Calculated properties

At the r²SCAN level, MgHfO3 (R3c) shows a lowest q = 0 optical phonon frequency ν_opt (minus sign if imaginary) of 159.9 cm-1, a mean clamped-ion dielectric constant of 3.838, a long-wavelength index of refraction (isotropic average) of 1.959 and a birefringence Δn (ne − no) of -0.026.
According to PBEsol, Cu₂CaGeTe₄ (I4̄2m) (biaxially strained by -1.6% in the (100) plane) (remark: without LO-TO splitting) has a highest-frequency Γ mode without LO–TO splitting of 226 cm-1.
According to WC, GaAl₂BP₄ (P3m1) has a calculated Eg (direct) of 0.745 eV.
According to HSE06, WMoCSi (Pmm2) (remark: doubtful: it includes the strain energy of another functional's geometry) has an E_form of 0.06 eV per atom.
At the r²SCAN level, NbPtIn (F4̄3m) shows an atomic volume of 20.2 Å3/atom.
According to SevenNet-l3i5 (machine-learned potential), Na6OTe2 (Fm-3m) has a bulk modulus K of 21 GPa.
According to PET-MAD-S 1.6 (machine-learned potential), Mg2LiInSe4 (Cm) has an E_form of -1.24 eV per atom.
According to HSE12, Ga₃In₂Bi₅ (I4̄m2) has a calculated electronic band gap of 0.00 eV.
According to r²SCAN, W2IrNi (Pmm2) (-3% uniaxial strain along [100]) has a density of electronic states g(E) within roughly 0.2 eV on either side of the Fermi level of 0.624 states/eV per atom, an average electron speed at the Fermi level of 4.353 10⁵ m/s, an elastic strain energy of 20.67 meV/atom and a tension-positive uniaxial stress of -16.43 GPa.
According to r²SCANh, ScBiS₃ (R3c) (+1.6% axial strain along [11̄00] at fixed cross-section) has a calculated Eg (direct) of 2.523 eV, an elastic strain energy of 1.845 meV/atom and a tension-positive uniaxial stress of 1.486 GPa.
According to PET-OMat-S (machine-learned potential), NiIn₄ (Pm3̄m) has a bulk modulus K of 49 GPa.
At the HSE06 level, AlB2-type MnB2 (P6/mmm) (+2.25% shear strain between [0001] and [11-20]) (remark: doubtful: the result may have an error that comes from the set-up or the analysis) shows a maximum atom-resolved spin moment of 3.606 μB. In the lab, unstrained MnB2 (P6/mmm) shows an ordered moment of 2.6 μB (powder, for Mn, neutron diffraction).
At the HSE06 level, LiAlS₂ (lithium aluminum disulfide) (P3̄m1) shows a calculated electronic band gap of 3.71 eV.
According to MACE-MPA-0 (machine-learned potential), Li3MgZn6Al2 (R3m) has an arithmetic mean of the Voigt and Reuss shear moduli of 31.27 GPa, an aggregate Young's modulus Y (VRH) of 76.64 GPa, a max. Γ phonon freq. (computed cell) of 328.4 cm-1, a mixing enthalpy with respect to R3̄m Mg₂Zn₃Al and R3̄m Li₂Zn₃Al of -12.25 meV/atom, a Poisson's ratio νH in the Hill approximation of 0.226 and a longitudinal wave velocity of the polycrystalline aggregate of 4.622 km s⁻¹.
At the r²SCAN level, zircon-type lutetium(III) phosphate (I4₁/amd) (pressure: 8 GPa) shows a ΔV/V0 of -4.361 %.
According to PBEsol, NbTaMo₄ (P3m1) has a bulk modulus K of 252 GPa.
At the HSE06 level, Au₃Cu₂Sn (R32) shows a calculated electronic band gap of 0.00 eV.
At the GFN1-xTB (tight binding) level, wurtzite boron monophosphide (P6₃mc) (biaxially strained by +0.75% in the (112̄0) plane) shows a calculated electronic band gap of 2.48 eV. In experiments on unstrained BP (zinc blende, F-43m), the band gap is 2.0 eV.
According to PBEsol, LuSc₂InN₄ (Pmmm) has an atomic volume of 12.0 Å3/atom.
At the SG4 level, Cs₂BaMgI₂Br₄ (I4/mmm) shows a calculated Eg (direct) of 3.784 eV.
At the PBEsol level, Ga₇P₅As₂ (R3m) (remark: without LO-TO splitting) shows a highest-frequency Γ mode without LO–TO splitting of 379 cm-1.
According to PBEsol, Rb₂I₂Br₃Cl (R3m) has a bulk modulus K of 10 GPa.
At the r²SCAN level, BeHg₄S₄Se (R3m) shows an E_form of -0.32 eV per atom.
According to PBEsol+DMFT, VTa (Cmmm) has a largest paramagnetic-state d-shell local moment at long times of 0.508 μB, a largest instantaneous d-shell magnetic moment of 1.950 μB and a quasiparticle mass renormalization of 1.347.